Computed values

Formula, Space group, System, measured, Theory, Result
NiTaB, Cmcm, at 2 GPa, -, r2SCAN meta-GGA, electronic DOS in a window of about ±0.2 eV centered on the Fermi energy 0.322 states/eV per atom
GaVSe4, P1, -, -, DFT (PBEsol), cell volume per atom 20.2 Å3/atom
Al2Co3Cu, P4/mmm, -, -, DFT (PBEsol), magnetic moment per atom 0.17 Bohr magnetons per atom
ZnAuSr2, P2_1/m, "+1.5% biaxial strain in the (001) plane, other dimensions held", -, r2SCAN meta-GGA, average nearest-neighbor distance 2.996 Å; smallest first-neighbour distance of zinc 2.700 Å; distance from zinc to the furthest atom in its first coordination sphere 2.700 Å
cubic perovskite BiAlO3, -, -, -, SCAN, calculated E_g 1.89 eV
Zn5Mg2O7, Imm2, Imm2 order with 29% unlike pairs, -, SOGGA, calculated min. direct gap 0.976 eV
Ti5Mo3, P4/mmm, -0.75% uniaxial strain along [001], -, MS-B86bl, electronic DOS in a window of about ±0.2 eV centered on the Fermi energy 1.546 states/eV per atom
molybdenum iron boride, P4/mbm, -, "density = 8.441 g/cm³, a = 5.807, c = 3.142 Å (powder)", DFT (PBEsol), mass density 8.756 g/cm³; average nearest-neighbor distance 2.114 Å; a-axis lattice constant 5.707 Å; c lattice constant 3.137 Å; mean bond length between the Mo site and its 6 nearest neighbours 2.311 Å
NiPdMn2Sb2, R3m, +1% biaxial strain in the (0001) plane, -, DFT (PBEsol), a-axis lattice constant 4.252 Å; c lattice constant 20.61 Å; mass density 8.003 g/cm³; average nearest-neighbor distance 2.539 Å; smallest first-neighbour distance of palladium 2.621 Å; distance from palladium to the furthest atom in its first coordination sphere 2.666 Å
InNiLa2Mg, P4/mmm, +3% shear strain between [110] and [001], -, DFT-LDA, electronic DOS in a window of about ±0.2 eV centered on the Fermi energy 0.812 states/eV per atom
Pb4PBiS, I4mm, at 1 GPa, -, r2SCAN meta-GGA, a-axis lattice constant 4.820 Å; c lattice constant 18.61 Å; mass density 8.459 g/cm³; average nearest-neighbor distance 2.885 Å; mean bond length between the Pb site and its 2 nearest neighbours 2.983 Å
γ-CsPbI3, Pnma, -, -, PET-MAD-S 1.6 (machine-learned potential), G_Hill 6.67 GPa; isotropic Young's modulus in the Voigt–Reuss–Hill (VRH) scheme 17.10 GPa; isotropic Poisson ratio (VRH) 0.283; polycrystalline longitudinal elastic wave velocity v_l 2.059 km s⁻¹; v_t (polycrystal) 1.133 km s⁻¹; elastic-constant Debye temperature T_D 104.9 K